Computed values

Ta2VC3 (space group I4/mmm), +1.5% biaxial strain in the (001) plane / r2SCAN meta-GGA / lattice strain perpendicular to the (001) planes -0.624 %
ordered Cd0.875Mg0.125Se (space group P3m1) / DFT-LDA (remark: doubtful: it includes the strain energy of another functional's geometry) / E_f -0.61 eV per atom
AlAsO4 (space group P3221) / DFT (PBEsol) (remark: doubtful) / average nearest-neighbor distance at the 4-coordinate As site 1.697 angstrom
InS (space group P-6m2) / HSE06+D3(BJ) / calculated minimum direct energy gap 1.703 eV [lab value: InS (orthorhombic, Pnnm): smallest direct gap = 2.58 eV (single crystal, 10 K, optical absorption)]
GaAl2AsSb2 (space group Imm2) / PET-OMAD-S+D3(BJ) (machine-learned potential) / E_f -0.11 eV per atom
sodium silver gallium sulfide (NaAgGa2S4) (space group C2/m), at 1 GPa / HSE06@PBE / calculated bandgap energy 1.90 eV
bismuth telluride (Bi2Te3) (space group R-3m) / PET-OMat-S+D3(BJ) (machine-learned potential) / C44 26.49 GPa / νH 0.312 [lab value: C44 = 27.38 GPa (single crystal, 300 K)]
ordered Zr0.4Ti0.6N (space group C2/m) / DFT (PBE) / distance from zirconium to the closest atom in its first coordination shell 2.200 angstrom / longest Zr bond length in the first coordination shell 2.302 angstrom
CsRbIn2Cl6 (space group F-43m) / r2SCAN meta-GGA / hole effective mass (harmonic mean over directions) 0.729 m₀
Cu2InAlO4 (space group P2/m), -1.6% biaxial strain in the (001) plane / MACE-MPA-0 (machine-learned potential) / V/N 12.0 A^3/atom
SnGeSi10 (space group Cm) / PET-OMat-S (machine-learned potential) / V/N 21.8 A^3/atom
thorium platinum silicide (ThPt2Si2) (space group P4/nmm), -2% biaxial strain in the (001) plane / SCAN / density of states within about 0.2 eV of the Fermi energy 0.340 states/eV per atom
CLYC (CLYC) / DFT (PBE) / static relative permittivity 14.0
YScSi2O7 (space group C2), +3.6% biaxial strain in the (001) plane / rVV10 / electron effective mass m* 0.80 m₀
ordered HfS1.5Se0.5 (space group P3m1) / PET-OMat-S (machine-learned potential) (remark: doubtful: it includes the strain energy of another functional's geometry) / E_f -1.51 eV per atom
SrPtSb (space group P-6m2) / DFT (PBE) / V/N 27.5 A^3/atom
indium gallium antimonide (In2GaSb3) (space group Imm2) / AM05 / V/N 32.8 A^3/atom
ordered Bi2Se1.5Te1.5 (space group Pm), +0.5% biaxial strain in the (001) plane / GFN1-xTB (tight binding) / elastic strain energy 0.365 meV per atom / avg. in-plane stress (+ = tension) 0.436 GPa
tantalum tungsten sulfide (TaWS4), sheet, +2.25% uniaxial strain in its plane, at right angles to a shortest lattice vector, other dimensions held / DFT (PBEsol) / calculated bandgap energy 0.00 eV
Cu2ScAlO4 (space group C2/m) / r2SCAN meta-GGA / average nearest-neighbor distance at the 6-coordinate Sc site 2.097 angstrom
Ti3MoN2 (space group Imm2) / DFT (PBEsol) / density of states within about 0.2 eV of the Fermi energy 0.651 states/eV per atom
ordered Sb2Se0.5Te2.5 (space group P1) / r2SCAN+D3(BJ) (remark: doubtful: the gap is so narrow that the bands may be inverted) / electron effective mass m* 0.20 m₀
alpha-gallium phosphate (space group P3_121), -1.5% biaxial strain in the (0001) plane / DFT (PBE) / elastic strain energy 1.823 meV per atom / avg. in-plane stress (+ = tension) -1.097 GPa
iron aluminum boride (Fe2AlB2) (space group Cmmm) / PET-OMat-S (machine-learned potential) / E_f -0.38 eV per atom
Gd-Ag-In compound Gd2Ag2In (space group P4/mbm) / PBE+U / largest local spin magnetic moment μ_spin 7.010 μ_B
titanium palladium silicide (TiPdSi2) (space group Pmn2_1), +1% uniaxial strain along [100] / DFT (PBE) / V/N 14.6 A^3/atom
ordered Ge0.625Si0.375 (space group P3m1), -2.4% uniaxial strain along [11-20] / GFN1-xTB (tight binding) / V/N 23.1 A^3/atom
NbMoN2 (space group P-3m1), +2% uniaxial strain along [0001] / DFT (PBE) / unit-cell parameter a 2.883 angstrom / cell parameter along the c axis 5.882 angstrom / theoretical density 8.507 g cm⁻³ / mean nearest-neighbour distance 2.211 angstrom / distance from niobium to the closest atom in its first coordination shell 2.240 angstrom / longest Nb bond length in the first coordination shell 2.240 angstrom
WVSe2Te2, sheet / DFT (PBE) / calculated bandgap energy 0.00 eV
Ag-Ni-Sn compound Ag2NiSn (space group Fm-3m) / MS2 / density of states within about 0.2 eV of the Fermi energy 0.480 states/eV per atom / avg. Fermi velocity vF 6.852 10⁵ m/s
Ti4AlN3 MAX phase, +1.6% biaxial strain in the (0001) plane, other dimensions held / DFT (PBEsol) / elastic strain energy 8.864 meV per atom / avg. in-plane stress (+ = tension) 8.001 GPa
ordered Hf0.5Zr0.5O2 (space group Cmmm), -1.5% biaxial strain in the (001) plane / DFT (PBE) / elastic strain energy 6.453 meV per atom / avg. in-plane stress (+ = tension) -5.269 GPa